Relaxed structures from a DFT study of interstitial Fe in AlF3 (R-3c)

They can include metastable forms and reference structures, such as a clean host or a free molecule. Learned potentials proposed many of the starting structures, and made any amorphous part.

A periodic cell (16 Al and 48 F atoms), relaxed in DD-RSH-CAM with forces of up to 0.11 eV/Å left:
64
Lattice="-4.884 -8.4593 0 -9.768 0 0 -4.884 -2.8198 -8.323" pbc="T T T"
Al -17.104 -7.085 -8.318
Al -12.223 -7.087 -8.319
Al -14.664 -2.855 -8.317
Al -9.778 -2.854 -8.317
F -14.385 -9.915 -7.263
F -9.511 -9.904 -7.277
F -16.029 -8.041 -7.275
F -11.146 -8.027 -7.267
F -13.589 -7.558 -7.295
F -8.703 -7.55 -7.288
F -11.963 -5.678 -7.276
F -7.057 -5.681 -7.267
F -13.587 -3.801 -7.271
F -8.7 -3.811 -7.285
F -11.145 -3.328 -7.286
F -6.26 -3.323 -7.282
Al -14.662 -8.494 -6.236
Al -9.778 -8.496 -6.238
Al -12.223 -4.262 -6.237
Al -7.338 -4.264 -6.236
F -15.736 -9.429 -5.179
F -10.853 -9.438 -5.184
F -8.41 -8.957 -5.205
F -13.293 -8.943 -5.198
F -14.935 -7.073 -5.208
F -10.046 -7.085 -5.196
F -13.303 -5.199 -5.187
F -8.418 -5.206 -5.193
F -10.862 -4.743 -5.207
F -5.979 -4.722 -5.189
F -12.484 -2.85 -5.198
F -7.619 -2.847 -5.207
Al -14.66 -5.672 -4.154
Al -9.78 -5.675 -4.159
Al -12.223 -1.442 -4.154
Al -7.337 -1.446 -4.157
F -11.941 -8.505 -3.102
F -7.07 -8.488 -3.119
F -13.578 -6.629 -3.12
F -8.693 -6.608 -3.113
F -11.138 -6.148 -3.124
F -6.25 -6.144 -3.116
F -9.519 -4.262 -3.124
F -4.616 -4.271 -3.103
F -11.151 -2.383 -3.1
F -6.263 -2.402 -3.113
F -8.706 -1.909 -3.124
F -3.825 -1.906 -3.127
Al -12.218 -7.085 -2.074
Al -7.332 -7.086 -2.074
Al -9.781 -2.854 -2.077
Al -4.895 -2.853 -2.075
F -8.411 -3.327 -1.055
F -13.299 -8.026 -1.027
F -8.418 -8.024 -1.031
F -5.975 -7.552 -1.035
F -10.859 -7.538 -1.028
F -12.5 -5.666 -1.046
F -7.603 -5.678 -1.036
F -10.853 -3.799 -1.025
F -5.969 -3.799 -1.022
F -3.528 -3.306 -1.034
F -10.049 -1.442 -1.036
F -5.177 -1.438 -1.044

A periodic cell (16 Al, 48 F and 1 Fe atoms, charge +4, net moment 4 μB), relaxed in HSE06 with forces of up to 0.18 eV/Å left:
65
Lattice="-4.884 -8.4593 0 -9.768 0 0 -4.884 -2.8198 -8.323" pbc="T T T"
Al -19.444 -11.172 -8.264
Al -7.322 -4.236 -8.267
Al -9.898 -2.801 -8.257
Al -17.032 -7.194 -8.231
F -13.639 -7.241 -7.369
F -6.814 -5.668 -7.391
F -8.805 -3.928 -7.382
F -6.338 -3.075 -7.406
F -14.18 -9.837 -7.28
F -9.309 -9.799 -7.274
F -11.213 -8.09 -7.252
F -8.737 -7.342 -7.256
F -11.751 -5.566 -7.336
F -13.668 -3.876 -7.252
F -16.058 -8.215 -7.164
F -11.236 -3.051 -7.166
Al -14.494 -8.307 -6.35
Al -9.786 -8.446 -6.227
Al -12.201 -4.245 -6.225
F -15.484 -9.806 -5.173
F -10.796 -9.561 -5.168
F -8.307 -8.82 -5.21
F -13.227 -8.691 -5.195
F -15.043 -7.07 -5.164
F -13.116 -5.363 -5.176
F -10.756 -4.593 -5.167
F -10.272 -7.137 -5.13
F -8.369 -5.493 -5.095
F -5.72 -4.527 -5.101
F -12.637 -2.827 -5.142
F -7.878 -2.705 -5.106
Fe -7.332 -4.246 -4.248
Al -12.244 -9.715 -4.144
Al -9.89 -5.767 -4.133
Al -14.474 -5.673 -4.129
Al -2.648 -1.447 -4.063
F -6.907 -8.464 -3.189
F -6.411 -5.818 -3.187
F -9.167 -4.214 -3.188
F -6.463 -2.691 -3.145
F -11.251 -2.469 -3.11
F -8.84 -1.66 -3.07
F -4.065 -1.696 -3.098
F -11.738 -8.46 -3.05
F -13.657 -6.761 -3.038
F -8.806 -6.751 -2.987
F -11.243 -5.939 -3.04
F -4.39 -4.228 -3.007
Al -7.296 -7.064 -2.071
Al -9.801 -2.834 -2.065
Al -12.205 -7.058 -2.013
Al -4.922 -2.804 -2.02
F -5.804 -7.403 -1.146
F -10.792 -3.984 -1.09
F -8.335 -3.139 -1.094
F -8.112 -8.419 -0.974
F -13.178 -8.192 -1.014
F -10.727 -7.341 -1.013
F -7.689 -5.673 -1.015
F -12.678 -5.648 -0.984
F -5.819 -3.904 -1.003
F -3.315 -2.789 -0.966
F -5.418 -1.371 -1.044
F -10.544 -1.479 -0.948
Al -7.272 -4.189 -0.003
